DFT results

| formula | space group | theory | remark | result | measured |
|---|---|---|---|---|---|
| V2MoO5 | Cc | r2SCAN+U | - | maximum local magnetic moment 1.64 μB; saturation magnetization 0.13 T; energy by which FM order is favored over the best competing order -11.4 meV per magnetic atom | - |
| CaMo2O4 | I-4m2 | hybrid DFT (HSE06) | - | maximum local magnetic moment 1.45 μB; saturation magnetization 0.00 T | - |
| CrWF6 | P21/m | r2SCAN+U | - | maximum local magnetic moment 2.37 μB; saturation magnetization 0.00 T; energy by which FM order is favored over the best competing order -10 meV per magnetic atom | - |
| BiTiO3 | Pnma | r2SCAN+U+rVV10 | - | maximum local magnetic moment 0.68 μB; saturation magnetization 0.00 T; energy by which FM order is favored over the best competing order -3 meV per magnetic atom | - |
| NdFe10Si2 | Immm | DFT (r2SCAN) | 4f moments left out | maximum local magnetic moment 2.87 μB; saturation magnetization 1.66 T; absolute DOS spin polarization at EF 37 %; energy by which FM order is favored over the best competing order 180 meV per magnetic atom | NdFe10Si2 (ThMn12 type, I4/mmm): saturation moment per atom = 1.52 μB (77 K) |
| Li2MnPd3 | R-3m | DFT (r2SCAN) | - | maximum local magnetic moment 4.03 μB; saturation magnetization 0.00 T; absolute DOS spin polarization at EF 0.00 %; energy by which FM order is favored over the best competing order -125 meV per magnetic atom | - |
| CoMnTa2Te4 | Pmn21 | r2SCAN+rVV10 | the magnetic order is undecided | maximum local magnetic moment 3.33 μB; saturation magnetization 0.23 T; absolute DOS spin polarization at EF 44 %; energy by which FM order is favored over the best competing order 0.0 meV per magnetic atom | - |
| MoTcO5 | C2/c | DFT (r2SCAN) | - | maximum local magnetic moment 1.20 μB; saturation magnetization 0.00 T; energy by which FM order is favored over the best competing order -160 meV per magnetic atom | - |
| V5Mn4Al2Si | P-3m1 | DFT (r2SCAN) | - | maximum local magnetic moment 2.79 μB; saturation magnetization 0.68 T; absolute DOS spin polarization at EF 21 % | - |
| TiRu3O6 | P-1 | r2SCAN+U | - | maximum local magnetic moment 0.76 μB; saturation magnetization 0.00 T; absolute DOS spin polarization at EF 0.00 % | - |
| LiCa6Ni3O12 | C2 | DFT (r2SCAN) | - | maximum local magnetic moment 0.84 μB; saturation magnetization 0.05 T; energy by which FM order is favored over the best competing order 11 meV per magnetic atom | - |
| VWSi2 | Pm | DFT (r2SCAN) | - | maximum local magnetic moment 0.95 μB; saturation magnetization 0.00 T; absolute DOS spin polarization at EF 0.00 %; energy by which FM order is favored over the best competing order -13 meV per magnetic atom | - |
| VAs2O5 | Cmc21 | r2SCAN+U | - | maximum local magnetic moment 0.68 μB; saturation magnetization 0.00 T; energy by which FM order is favored over the best competing order -16 meV per magnetic atom | - |
| tetragonal copper manganese arsenide | - | r2SCAN+rVV10 | - | maximum local magnetic moment 3.43 μB; saturation magnetization 0.00 T; absolute DOS spin polarization at EF 0.00 %; energy by which FM order is favored over the best competing order -108 meV per magnetic atom | MnCuAs (tetragonal Cu2Sb type, P4/nmm): ordered moment = 3.6 μB (film, for Mn, 300 K, neutron diffraction) |
| YTi2O5 | C2/c | r2SCAN+U | - | maximum local magnetic moment 0.66 μB; saturation magnetization 0.00 T; energy by which FM order is favored over the best competing order -1 meV per magnetic atom | - |
| YFeScCrN4 | Cmmm | DFT (r2SCAN) | - | maximum local magnetic moment 2.87 μB; saturation magnetization 0.00 T; absolute DOS spin polarization at EF 0.00 %; energy by which FM order is favored over the best competing order -96 meV per magnetic atom | - |
| FeInO3 | R32 | DFT (r2SCAN) | - | maximum local magnetic moment 3.85 μB; saturation magnetization 0.00 T; energy by which FM order is favored over the best competing order -143 meV per magnetic atom | - |
| GeRu2O7 | C2/c | r2SCAN+U | - | maximum local magnetic moment 1.27 μB; saturation magnetization 0.00 T; energy by which FM order is favored over the best competing order -315 meV per magnetic atom | - |
| Co2SnF6 | C2/c | r2SCAN+U+rVV10 | - | maximum local magnetic moment 2.62 μB; saturation magnetization 0.00 T; energy by which FM order is favored over the best competing order -11.2 meV per magnetic atom | - |
| CrTi3Se6S2 | C2/m | r2SCAN+rVV10 | the magnetic order is undecided | maximum local magnetic moment 2.61 μB; saturation magnetization 0.00 T; absolute DOS spin polarization at EF 0.00 %; energy by which FM order is favored over the best competing order -1 meV per magnetic atom | - |
| DyCo4B | P6/mmm | DFT (r2SCAN) | 4f moments left out; the magnetic order is undecided | maximum local magnetic moment 1.97 μB; saturation magnetization 0.77 T; absolute DOS spin polarization at EF 51 %; energy by which FM order is favored over the best competing order 1 meV per magnetic atom | saturation moment per atom = 1.03 μB (CeCo4B type, 4.2 K) |
| NiMoO3 | P1 | r2SCAN+U | - | maximum local magnetic moment 1.67 μB; saturation magnetization 0.00 T; energy by which FM order is favored over the best competing order -36 meV per magnetic atom | - |
| LiYVO4 | P-421m | r2SCAN+U | - | maximum local magnetic moment 0.71 μB; saturation magnetization 0.00 T; energy by which FM order is favored over the best competing order -54 meV per magnetic atom | - |
| Mg2VO4 | P4122 | DFT (r2SCAN) | the magnetic order is undecided | maximum local magnetic moment 0.77 μB; saturation magnetization 0.16 T; energy by which FM order is favored over the best competing order 1 meV per magnetic atom | - |
| CuMg4V2O10 | C2/m | hybrid DFT (HSE06) | - | maximum local magnetic moment 0.72 μB; saturation magnetization 0.00 T; energy by which FM order is favored over the best competing order -63 meV per magnetic atom | - |
| hcp iron | P63/mmc | DFT (r2SCAN) | - | maximum local magnetic moment 2.87 μB; saturation magnetization 2.65 T; absolute DOS spin polarization at EF 74 %; energy by which FM order is favored over the best competing order 110 meV per magnetic atom | Fe (Im-3m): saturation magnetisation = 2.15 T (purified); Fe (γ (fcc)): ordered moment = 0.7 μB (for Fe, precipitates in fcc copper, 1.5-4.6 K, neutron diffraction) |
| Sn2TcO6 | P-31m | DFT (r2SCAN) | - | maximum local magnetic moment 1.77 μB; saturation magnetization 0.00 T; energy by which FM order is favored over the best competing order -11.9 meV per magnetic atom | - |
| Li4Mn(PO4)P | P-421m | hybrid DFT (HSE06) | - | maximum local magnetic moment 4.22 μB; saturation magnetization 0.00 T; energy by which FM order is favored over the best competing order -333 meV per magnetic atom | - |
| BaCo4N2 | P-1 | DFT (r2SCAN) | the magnetic order is undecided | maximum local magnetic moment 1.96 μB; saturation magnetization 0.89 T; absolute DOS spin polarization at EF 38 % | - |
| Nb3TcO10 | C2/m | DFT (r2SCAN) | - | maximum local magnetic moment 1.12 μB; saturation magnetization 0.00 T; energy by which FM order is favored over the best competing order -196.4 meV per magnetic atom | - |
| ZnMn3O4 | Pmm2 | r2SCAN+U | - | maximum local magnetic moment 4.00 μB; saturation magnetization 0.00 T; energy by which FM order is favored over the best competing order -144 meV per magnetic atom | - |
| HfMnSb | F-43m | DFT (r2SCAN) | - | maximum local magnetic moment 2.54 μB; saturation magnetization 0.38 T; absolute DOS spin polarization at EF 98 %; energy by which FM order is favored over the best competing order 77 meV per magnetic atom | - |